Computed values

compound & symmetry & case & theory & remark & enthalpy of formation [eV atom⁻¹] & experiment \\
\hline
NiPtAsI & No. 156 & - & SevenNet-0 (machine-learned potential) & - & -0.08 & - \\
ZrZn2Al & No. 123 & - & PBE & - & -0.40 & - \\
TaNbSb2 & No. 44 & - & BLYP & doubtful: it includes the strain energy of another functional's geometry & 0.16 & - \\
BaSrPt10 & No. 191 & - & PET-MAD-S 1.6 (machine-learned potential) & - & -0.59 & - \\
Nb2S3Se & - & sheet & r2SCAN+rVV10 & doubtful: it includes the strain energy of another functional's geometry & -1.10 & - \\
ScSbSe3 & R3m & - & PET-OMAD-S (machine-learned potential) & - & -0.49 & - \\
CsRbGe2Cl6 & No. 123 & - & PET-OMat-S (machine-learned potential) & - & -1.48 & - \\
CaZn5 & No. 191 & - & RPBE & - & -0.23 & formation enthalpy -33 kcal/mol (hexagonal, 298 K) \\
Li2SrTa2Te7 & No. 139 & - & SevenNet-l3i5 (machine-learned potential) & - & -0.51 & - \\
TiSi2TaC4 & P3m1 & - & PET-OMAD-S (machine-learned potential) & - & -0.01 & - \\
Ba2TiZrO6 & No. 225 & - & PBEsol & - & -3.31 & - \\
α-Ge3N4 & - & - & PBE+D3(BJ) & doubtful: it includes the strain energy of another functional's geometry & -0.09 & Ge3N4 (phase not stated): formation enthalpy -67 kJ/mol (298 K) \\
CuTe & P63/mmc & - & revPBE & - & 0.12 & CuTe (Pmmn): formation enthalpy -23.5 kJ/mol (give or take 0.016, at 298 K, from the electromotive force of cells) \\
Ba2ZrPbO6 & No. 123 & - & SevenNet-l3i5 (machine-learned potential) & - & -2.47 & - \\
HfVW & No. 74 & - & PBE & - & -0.11 & - \\
HfWV2O8 & No. 35 & - & PBEsol & - & -2.58 & - \\